Calculations on LaFCl2 (space group R3m) with r2SCAN meta-GGA yield a calculated energy gap of 4.86 eV.

Calculations on Hg4Be3Se2Te5 (space group R3m) with SOGGA yield a formation energy per atom of -0.14 eV atom⁻¹.

Calculations on BaAgCuBi2 (space group P4/nmm) with r2SCAN meta-GGA yield a density of states within about 0.2 eV of the Fermi energy of 0.379 states/eV per atom.

Calculations on perovskite KUO3 with TM yield a cell volume per atom of 15.9 Å^3/atom.

With LAK, we obtain for K4Sn4As2SbP (space group Cm) a calculated minimum vertical band gap of 0.902 eV.

With HSE06 hybrid DFT, we obtain for CoIr2In3 (space group P-3m1) a net magnetization of 0.27 Bohr magnetons per atom.

With HSE06@PBE, we obtain for orthorhombic HgO ([100] axis strained uniaxially by +1.5%) a calculated energy gap of 2.07 eV. As measured, unstrained HgO (Pnma) has a band gap of 1.9 eV (powder).

Calculations on gamma-CuI (space group F-43m) with DFT (PBEsol) yield a calculated energy gap of 1.14 eV. Experimentally, it has a band gap of 2.95 eV (sphalerite, 298 K, direct).

With MACE-MPA-0 (machine-learned potential), we obtain for Be2Hg3S4Se (space group Imm2) an isotropic shear modulus μ (Hill approximation) of 16.32 GPa, a Hill Young's modulus E_H of 44.70 GPa, a Poisson's ratio ν_H in the Hill approximation of 0.370, a polycrystalline longitudinal elastic wave velocity v_l of 3.543 km s⁻¹, an aggregate shear-wave velocity V_S of 1.612 km s⁻¹ and a Debye temperature derived from elastic moduli of 193.5 K.

With rVV10, we obtain for C2H6S2 (space group P2_12_12_1) (shear strain of +1.5% between the [100] and [010] directions) (remark: doubtful: the cell isn't fully relaxed) a calculated energy gap of 3.86 eV.

Calculations on C4Cl6Ge2O4Ru (space group P21/c) (at 2 GPa) with r²SCAN+D3(BJ) (remark: doubtful) yield an electron effective mass of 8.39 mₑ.

With PET-MAD-S 1.6 (machine-learned potential), we obtain for V2CSb (space group P63/mmc) (+1.5% biaxial strain in the (0001) plane) a cell volume per atom of 13.7 Å^3/atom.

Calculations on CdTe (space group P4_2/mnm) (shear strain of +1.12% between the [001] and [110] directions) with r2SCAN meta-GGA yield a calculated minimum vertical band gap of 1.273 eV. Experiment gives unstrained CdTe (F-43m) a band gap of 1.44 eV.

Calculations on La4Sn3 (space group R-3) (with the lattice vectors of La4Zn3) with PET-OMAD-S (machine-learned potential) yield an isotropic shear modulus μ (Hill approximation) of 26.56 GPa, a Hill Young's modulus E_H of 73.13 GPa, a C11 of 159.5 GPa, a C12 of 86.08 GPa, a C13 of 59.55 GPa and a C33 of 163.3 GPa.

With PET-OMat-S (machine-learned potential), we obtain for NbCo4Ge5 (space group P4/mmm) a formation energy per atom of -0.03 eV atom⁻¹.

Calculations on HgScAlSe2Te2 (space group C2) (with the lattice vectors of HgAlGaSe2Te2) with DFT (PBEsol) yield a direction-averaged hole mass m_h (harmonic mean) of 0.962 mₑ.

With MACE-MPA-0 (machine-learned potential), we obtain for CdPb4Se3Te2 (space group Cm) a wavenumber of the lowest-lying optical phonon at the Brillouin zone centre (negative if imaginary) of 16.89 cm^-1.

Calculations on In5GaAs2Sb4 (space group Cm) with PET-OMat-S (machine-learned potential) yield a bulk modulus B_0 of 41 GPa.

With r2SCAN meta-GGA, we obtain for Ti4CoNi3Si4 (space group Pm) (-4.5% uniaxial strain along [010], other dimensions held) a density of states within about 0.4 eV of the Fermi energy of 0.543 states/eV per atom, an E_strained − E_unstrained of 25.36 meV atom⁻¹ and a uniaxial stress σ (positive in tension) of -13.82 GPa.

Calculations on Pd6SbTe2 (space group I4mm) (-0.5% (001) biaxial strain) with DFT (PBEsol) yield a cell volume per atom of 18.5 Å^3/atom.

With DFT (PBEsol), we obtain for Zr2Cu3Ga (space group Fmmm) a formation energy per atom of -0.30 eV atom⁻¹.

Calculations on Mn2Rh3Sb (space group P-3m1) (-3% (0001) biaxial strain) with PBEsol+DMFT yield a calculated energy gap of 0.00 eV.

With DFT (PBEsol), we obtain for Sn3PbO8 (space group Pm) (-2% (001) biaxial strain) a median optical excitation energy of 7.177 eV, an E_strained − E_unstrained of 5.635 meV atom⁻¹ and a mean biaxial stress (tension positive) of -3.282 GPa.

Calculations on Mn4Fe2PbGa (space group P-4m2) with r2SCAN meta-GGA (remark: not the ground state; doubtful: it includes the strain energy of another functional's geometry) yield a formation energy per atom of 0.26 eV atom⁻¹.

With r2SCAN meta-GGA, we obtain for In4Ga3P6Sb (space group R3m) a bulk modulus B_0 of 69 GPa.

Calculations on α-N (space group Pa-3) with DFT-LDA yield a cell volume per atom of 17.2 Å^3/atom.

Calculations on KGdTe2 (space group R-3m) with optB86b-vdW+U yield a largest single-site spin moment (m_max) of 6.880 Bohr magnetons.

With PET-OMat-S (machine-learned potential), we obtain for Sr2LuInTe4 (space group P2/m) (P2/m order with 46% unlike pairs) a cell volume per atom of 35.2 Å^3/atom.

Calculations on Ag2Se (space group Pn-3m) with WC yield a cell volume per atom of 29.2 Å^3/atom. In the lab, Ag2Se (P212121) shows a volume of 19.80 Å³/atom (diffraction).

Calculations on Zr2WSi2 (space group P4/mbm) (+2.4% biaxial strain in the (001) plane) with MACE-MPA-0 (machine-learned potential) yield a cell volume per atom of 17.3 Å^3/atom.

With SCAN+rVV10, we obtain for SrFeAl2 (space group Cmcm) (remark: not the ground state) a calculated energy gap of 0.00 eV.

With r2SCAN meta-GGA, we obtain for In5AlN3Sb3 (space group P3m1) a formation energy per atom of 0.06 eV atom⁻¹.